* Sc2PTe2 in R-3m, sheet, 2 layers: r2SCAN+SOC theoretical bandgap energy 0.00 eV
* monoclinic Cs2Cu2CrTe4 in C2/m: HSE12s theoretical bandgap energy 0.00 eV
* NbPd5Si in Cmmm: hybrid DFT (HSE06) theoretical bandgap energy 0.00 eV
* cubic YbB12 (001) surface in Fm-3m, film 7.5 angstroms in thickness: TASK (remark: 4f levels left out) theoretical bandgap energy 0.00 eV [expt.: bulk YbB12 (cubic UB12-type, Fm-3m): band gap 0.01 eV (high-resolution photoemission spectroscopy)]
* orthorhombic LaNiGe2 (001) surface in Cmcm, film 4.2 angstroms in thickness: hybrid DFT (HSE06) theoretical bandgap energy 0.00 eV
* AgInBi in F-43m, (110) surface, 7.2 Å film: DFT (r2SCAN) theoretical bandgap energy 0.00 eV
* tetragonal AgZn4 (110) surface in I4/m, film 8.7 angstroms in thickness: hybrid DFT (HSE06) theoretical bandgap energy 0.00 eV
* orthorhombic Cu4CaCdSi2Te8 in Amm2: MN15 theoretical bandgap energy 2.52 eV
* rhombohedral Ti3Mn3Cr2 in R-3m: DFT (r2SCAN) theoretical bandgap energy 0.00 eV
* rhombohedral AlNbC2 (10-10) surface in R-3m, film 9.0 angstroms in thickness: hybrid DFT (HSE06) theoretical bandgap energy 0.00 eV
* monoclinic Y6AuAg5 (001) surface in P2/m, film 22.8 angstroms in thickness: DFT (r2SCAN) theoretical bandgap energy 0.00 eV
* orthorhombic Ti3Al (100) surface in Pmmn, film 9.2 angstroms in thickness: DFT (r2SCAN) theoretical bandgap energy 0.00 eV [expt.: bulk Ti3Al (P63/mmc): band gap 0 eV (metallic, no gap)]
* monoclinic TaNbMoP3 in Cm: hybrid DFT (HSE06) theoretical bandgap energy 0.00 eV
* orthorhombic V2TiO5 in Cmcm: hybrid DFT (HSE06) theoretical bandgap energy 1.84 eV
* Hf2ZrTiN2 in Amm2: DFT-PBEsol theoretical bandgap energy 0.00 eV
* cubic V3Se in Pm-3n: HSEsol theoretical bandgap energy 0.00 eV
* monoclinic Sb6STe8 in Cm, nanosheet, 1L: rVV10 theoretical bandgap energy 0.72 eV
* K2Na2HgAs2 in R-3m: hybrid DFT (HSE06) theoretical bandgap energy 1.28 eV
* orthorhombic Ga in Cmcm: DFT-PBEsol theoretical bandgap energy 0.00 eV [expt.: Ga (phase not stated): band gap 0 eV (a metal, no gap)]
* Ga6P5Sb in Cm, (010) surface, 11.7 Å film: DFT (r2SCAN) theoretical bandgap energy 0.74 eV
* monoclinic Hf2Zr2S7Se in Cm, nanosheet, 1L: v2-sregTM theoretical bandgap energy 1.19 eV
* orthorhombic CaY2O4 in Cmcm: DFT (LDA) theoretical bandgap energy 3.03 eV
* rhombohedral Li4CaSb2 (10-11) surface in R-3m, film 7.9 angstroms in thickness: hybrid DFT (HSE06) theoretical bandgap energy 1.27 eV
* tetragonal Mg5Ni (101) surface in P4/mmm, film 9.0 angstroms in thickness: HISS theoretical bandgap energy 0.00 eV
* monoclinic CoCr2Se4 in C2/m: hybrid DFT (HSE06) theoretical bandgap energy 0.00 eV
* BaCaPb in P4/nmm, (100) surface, 10.5 Å film: GW (G0W0 from r2SCAN) theoretical bandgap energy 0.57 eV
* orthorhombic BaAuSn in Cmcm: DFT-PBEsol theoretical bandgap energy 0.00 eV
* BaSrCdAs2 in Cmc21, (100) surface, 6.7 Å film: DFT (r2SCAN) theoretical bandgap energy 0.71 eV
* monoclinic Ca2Ir2GaAl (001) surface in C2/c, film 8.3 angstroms in thickness: SG4 theoretical bandgap energy 0.00 eV
* tetragonal Cu8In (100) surface in I4/mmm, film 11.6 angstroms in thickness: hybrid DFT (HSE06) theoretical bandgap energy 0.00 eV
* tetragonal CaCuTeF in P4/nmm: PBEsol+D3 theoretical bandgap energy 1.73 eV
* tetragonal Mg3Ge2 in P4_32_12: hybrid DFT (HSE06) theoretical bandgap energy 0.00 eV